Computed values

Calculations on Sn2BeMgP4(103) [I-4] with r2SCAN (remark: may be polar) yield a surface energy of 0.91 J/m².
With r2SCAN, we obtain for ordered Sc0.5Al0.5N(120) [Pmc2_1] a surface energy of 1.79 J/m².
Calculations on Hf3YN4 [R-3m] (spin-orbit: if heavy) with Eliashberg theory (on r2SCAN's linear response, with PBEsol's spin-orbit correction) yield a coherence length without defects in r2SCAN, with any correction for spin-orbit coupling of 103 nm, a spread of the superconducting gap over the Fermi surface in r2SCAN, with any correction for spin-orbit coupling of 47 % and a product of λ and the phonons' mean square energy in r2SCAN, with any correction for spin-orbit coupling of 1038 meV².
Calculations on AlZnSbTe [Pmn2_1] (temperature: 300) with r2SCAN+rVV10 yield a lattice thermal conductivity in its best direction at 300 K by the Boltzmann equation in r2SCAN of 15.61 W/(m K), a mean lattice thermal conductivity with one isotope of each element at 300 K by the Boltzmann equation in r2SCAN of 15.55 W/(m K), a share of the heat-carrying phonons' scattering that is by four-phonon collisions at 300 K by the Boltzmann equation in r2SCAN of 14.4 %, a free path beyond which half of the heat is carried at 300 K by the Boltzmann equation in r2SCAN of 227.9 nm, a lattice thermal conductivity along a at 300 K by the Boltzmann equation in r2SCAN of 15.61 W/(m K) and a lattice thermal conductivity along b at 300 K by the Boltzmann equation in r2SCAN of 14.82 W/(m K).
Calculations on Bi2NdO4Cl [P4/mmm] with r2SCAN yield a volume of 17.5 Å³ per atom. Measurements on it find a volume of 17.16 Å³/atom (diffraction).
With r2SCAN, we obtain for Ru2CaSiC [Cmcm] a density of 6.21 g/cm³, an energy above competing phases of 3 meV/atom, a cohesive energy of 5.85 eV/atom and a states at Fermi level of 0.66 per eV per atom.
With r2SCAN+rVV10, we obtain for C15 Rh2Sr an energy of formation of -0.27 eV per atom.
Calculations on SrSiO3 (strontium metasilicate) [R-3m] with r2SCAN yield a shear modulus of 103 GPa and a Young's modulus of 255 GPa.
With r2SCAN, we obtain for Pd4Zr3Ge4 [Immm] a calculated band gap of 0.00 eV.
With r2SCAN, we obtain for SrZn2O3 [Cmc21] a shear modulus of 29 GPa and a Young's modulus of 81 GPa.
With r2SCAN+rVV10 with the gap of HSE06, with independent particles, we obtain for ordered Hg0.5Zn0.5Se0.5S0.5 [R3m] (gap: HSE06, wavelength: 2000, height: 310) a highest principal refractive index at 2000 nm of 2.76.
Calculations on HfOSe [P2_13] with HSE06 yield a calculated least direct gap of 4.16 eV and a calculated band gap with spin-orbit coupling of 3.19 eV.
Calculations on BaB2S4 [Cc] with r2SCAN+rVV10 yield a density of 3.25 g/cm³, an energy above competing phases of -21 meV/atom and a cohesive energy of 5.04 eV/atom.
With r2SCAN, we obtain for TiP-type HfAs [P6_3/mmc] a shear modulus of 72 GPa and a Young's modulus of 184 GPa.
With r2SCAN+rVV10, we obtain for AlCdSbSe [R3m] a shear modulus of 23 GPa and a Young's modulus of 61 GPa.
With r2SCAN, we obtain for CoFeP [Pnma] an energy of formation of -0.43 eV per atom.